Simulation summary

Experimentally, InN (P63mc) has a Vickers hardness of 11.2 GPa and a Debye temperature of 660 K (wurtzite, calorimetric, calorimetry). Experimentally, InN (P63mc) has a C44 of 55 GPa (film, grazing-incidence inelastic x-ray scattering).
Q: What does PBE+D3(BJ) give for hexagonal indium nitride (remark: doubtful)?
A: The C44 is 46.18 GPa, the ν$_{H}$ is 0.323, the Vickers hardness (empirical model) is 7.905 GPa, the longitudinal sound speed in the polycrystalline material is 5.417 km s⁻¹, the polycrystalline shear wave velocity is 2.768 km s⁻¹ and the Debye temperature Θ$_{D}$ from the average sound velocity is 369.1 K.